Computed values

* SiO2 in P6222: DFT (LDA) volume per atom 13.4 Å^3/atom; vs lab value: volume = 13.23 Å³/atom (diffraction)